Computed values

[r²SCAN+U] Ni3MnFeGaO8 [R3m]: magnetic moment = 0.29 μB/atom
[DFT (r2SCAN)] ReRuIr2 [P-6m2]: magnetic moment = 0.00 μB/atom
[r²SCAN+rVV10] ZrO(NO3)2 [P-31c]: magnetic moment = 0.00 μB/atom
[DFT (r2SCAN)] Be4SiP4 [P-43m]: magnetic moment = 0.00 μB/atom
[r²SCAN+rVV10] SbTe3 [P1]: magnetic moment = 0.00 μB/atom
[DFT (r2SCAN)] Ti2MnFeRuCu [P4/mmm] (remark: the magnetic order is undecided): magnetic moment = 0.23 μB/atom
[DFT (r2SCAN)] orthorhombic LuNiO3: magnetic moment = 0.20 μB/atom
[DFT (r2SCAN)] MnFeGe2 [Cmmm]: magnetic moment = 0.00 μB/atom
[DFT (r2SCAN)] YRhWO6 [P212121]: magnetic moment = 0.00 μB/atom
[r²SCAN+rVV10] In12P10S3 [Cmc21]: magnetic moment = 0.00 μB/atom
[DFT (r2SCAN)] cubic perovskite LaAlO3: magnetic moment = 0.00 μB/atom
[DFT (r2SCAN)] Rb3Ba5Ni4Ir4O24 [P-6m2] (remark: the magnetic order is undecided): magnetic moment = 0.00 μB/atom
[DFT (r2SCAN)] Ti4Ni3Sn4 [P-43m]: magnetic moment = 0.00 μB/atom
[DFT (r2SCAN)] Mn2CoGe [Imm2]: magnetic moment = 0.00 μB/atom [lab value: Mn2CoGe (F-43m): saturation moment per atom = 0.7475 μB (polycrystal, 5 K, SQUID)]
[HSEsol] Cs2Au2Sn [Fdd2]: magnetic moment = 0.00 μB/atom
[r²SCAN+U] Mn3O4 [I41/amd]: magnetic moment = 0.00 μB/atom [lab value: saturation moment per atom = 0.267 μB (in a field of 10 kOe)]
[r²SCAN+U+rVV10] SnV2O5 [C2/c]: magnetic moment = 0.00 μB/atom
[r²SCAN+rVV10] BaTi2PdAs4 [P-1]: magnetic moment = 0.00 μB/atom
[DFT (r2SCAN)] Cu3ZrO5 [P-1]: magnetic moment = 0.00 μB/atom
[DFT (r2SCAN)] SrCu4O3 [I-4]: magnetic moment = 0.00 μB/atom
[DFT (r2SCAN)] Ba2CuTe3 [C2/m]: magnetic moment = 0.00 μB/atom
[DFT (r2SCAN)] K2Ni2(PO4)3 [P212121] (remark: the magnetic order is undecided): magnetic moment = 0.00 μB/atom
[DFT (r2SCAN)] Zr5Se4 [I4/m]: magnetic moment = 0.00 μB/atom
[r²SCAN+U] Cs3FeI3Br2F [Pc]: magnetic moment = 0.00 μB/atom
[DFT (r2SCAN)] Eu3Dy2Si3 [P63/mcm] (remark: 4f moments left out; the magnetic order is undecided): magnetic moment = 0.00 μB/atom
[r²SCAN+D4] C20H2O10N20Se18 [P-1]: magnetic moment = 0.00 μB/atom
[r²SCAN+U+rVV10] MnFeO2(OH) [I41/a]: magnetic moment = 0.83 μB/atom
[hybrid DFT (HSE06)] SrLa2MnO6 [Cmcm]: magnetic moment = 0.00 μB/atom
[DFT (r2SCAN)] TiNbMnNi [F-43m]: magnetic moment = 0.00 μB/atom
[DFT (r2SCAN)] MnGa3As4 [P-43m]: magnetic moment = 0.50 μB/atom
[r²SCAN+U] Ti2V9O12 [C2] (remark: the magnetic order is undecided): magnetic moment = 0.00 μB/atom
[DFT (PBEsol)] Mo(N3)2 [P-3m1]: magnetic moment = 0.00 μB/atom